Formula & Space group & System & lab value & Functional & Remark & Result \\
\hline
IrAl8 & #139 & biaxially strained by -2.25% in the (110) plane & - & r2SCAN & - & DOS within ~0.2 eV of EF 0.398 states/eV per atom; E_strain 11.83 meV/atom; mean in-plane stress (negative in compression) -5.923 GPa \\
VZnCd2Sn3 & #12 & - & - & SevenNet-l3i5 (machine-learned potential) & not the ground state; doubtful: it relaxed to a cell whose proportions differ from the given one's by over 8% & bulk modulus B 50 GPa \\
CdGaSbS & #160 & biaxially strained by -1.5% in the (11-20) plane & - & SevenNet-l3i5+D3(BJ) (machine-learned potential) & - & E_strain 2.597 meV/atom; mean in-plane stress (negative in compression) -1.037 GPa \\
Ru2Ir9Co & P4/mmm & -1.2% biaxial strain in the (001) plane & - & PET-OMat-S (machine-learned potential) & - & E_strain 7.343 meV/atom; mean in-plane stress (negative in compression) -7.150 GPa \\
Al5Pt4Mn & P4/mmm & - & - & BEEF-vdW & - & DOS within ~0.2 eV of EF 0.477 states/eV per atom; spin polarisation in the vicinity of the Fermi level -8.12 %; largest single-site spin moment (m_max) 2.109 μB \\
IrNiSi4 & #166 & +1.6% axial strain along [0001] at fixed cross-section & - & LDA & - & computed electronic band gap 0.00 eV \\
Mn2SnPb3 & Fmm2 & - & - & PBEsol & - & DOS within ~0.2 eV of EF 0.780 states/eV per atom; spin polarisation in the vicinity of the Fermi level -21.50 %; largest single-site spin moment (m_max) 3.077 μB \\
Co4Ag3 & #139 & - & - & PBEsol & - & minimum optical phonon frequency ω_min at the Γ point (imaginary modes negative) 66.00 cm^-1 \\
MnIrO4 & #12 & - & - & rVV10 & - & DOS within ~0.2 eV of EF 0.482 states/eV per atom; spin polarisation in the vicinity of the Fermi level 49.47 %; largest single-site spin moment (m_max) 2.613 μB; ΔE (vs. P21 phase) -0.08 meV/atom \\
Bi2Si3S9 & #176 & - & - & SevenNet-0+D3(BJ) (machine-learned potential) & without LO-TO splitting & highest-frequency Γ mode without LO–TO splitting 544 cm^-1 \\
tetragonal CHN & - & P = 3 GPa & - & PBE0 & - & computed minimum vertical band gap 8.710 eV \\
Ni3CuAl4 & Pmmm & on the lattice of Pt3CuAl4 & - & r2SCAN & - & optical reflectance for 589 nm light 56.23 %; refractive index at 589 nm 2.645; extinction coefficient k at 589 nm 3.300; refractive index at 193 nm 1.129; extinction coefficient k at 193 nm 2.275 \\
Sc2S2Se & #166 & - & - & PET-OMat-S+D3(BJ) (machine-learned potential) & - & volume per atom 21.7 Å³/atom \\
WS3 & Pbcn & at 0.5 GPa & - & r2SCAN+D3(BJ) & - & me* 0.38 m_e \\
magnesium telluride & #216 & - & - & GLLB-SC & - & mh* (harmonic average over directions) 0.499 m_e \\
Cd3Zn3SSe5 & #156 & - & - & LDA & - & computed minimum vertical band gap 0.440 eV \\
calcium zirconate & #167 & - & CaZrO3 (Pm-3m): volume 12.99 Å³/atom (diffraction) & r2SCAN & - & volume per atom 13.2 Å³/atom \\
La2Zn6SiGe & Amm2 & - & - & HISS & - & DOS within ~0.2 eV of EF 0.179 states/eV per atom \\
Pb3CdS4 & #31 & - & - & PET-MAD-S 1.6 (machine-learned potential) & - & minimum optical phonon frequency ω_min at the Γ point (imaginary modes negative) 32.99 cm^-1 \\
MnIr2Sn4 & #166 & in the MnIr2Al4 lattice & - & HSE12s & - & DOS within ~0.2 eV of EF 0.169 states/eV per atom \\
CoAg7 & #139 & - & - & LDA & doubtful: it includes the strain energy of another functional's geometry & ΔHf 0.21 eV per atom \\
UCu2Si2 & #129 & biaxially strained by +3% in the (100) plane & unstrained UCu2Si2 (I4/mmm): saturation moment per atom 0.35 μB (single crystal, 2 K, magnetisation) & mBEEF & - & net spin moment 0.48 Bohr magnetons per atom \\
Mn5Si2Al & I4/mmm & on the lattice of Mn5Ga2Al & - & v2-sregTM & - & DOS within ~0.2 eV of EF 0.441 states/eV per atom; spin polarisation in the vicinity of the Fermi level -7.12 %; largest single-site spin moment (m_max) 1.993 μB \\
Fe3MnSi4 & #146 & - & - & r2SCAN & - & ρ 6.251 g cm⁻³; mean nearest-neighbour (NN) spacing 2.272 Å; unit-cell parameter a 6.284 Å; c 7.804 Å; average Mn-site bond length (13 nearest neighbors) 2.557 Å \\
C5H12O4 & #82 & P = 6 GPa & - & DSH & - & computed minimum vertical band gap 9.483 eV \\
SiGe4 & #166 & - & Ge0.8Si0.2 (alloy, Fd-3m): band gap 0.86 eV (single crystal) & vdW-DF-C09 & - & computed electronic band gap 0.19 eV \\
PdNi5 & P-62m & - & - & PET-OMat-S (machine-learned potential) & - & bulk modulus B 193 GPa \\
Pd2Au3CuIn3 & P-62m & at 5 GPa & - & r2SCAN & - & DOS within ~0.2 eV of EF 0.288 states/eV per atom \\
TiVO4 & #109 & - & - & PBEsol & - & volume per atom 10.0 Å³/atom \\
Li2CrI4 & #12 & - & - & r2SCAN & - & net spin moment 0.00 Bohr magnetons per atom \\
K3Tl2AuO2Te & P-4m2 & - & - & r2SCAN+D3(BJ)-ATM & doubtful & mh* (harmonic average over directions) 0.846 m_e \\
NaNCO & R3m & -2.4% biaxial strain in the (0001) plane & unstrained NaNCO (R3m): volume 13.93 Å³/atom (diffraction) & LDA & - & volume per atom 12.4 Å³/atom \\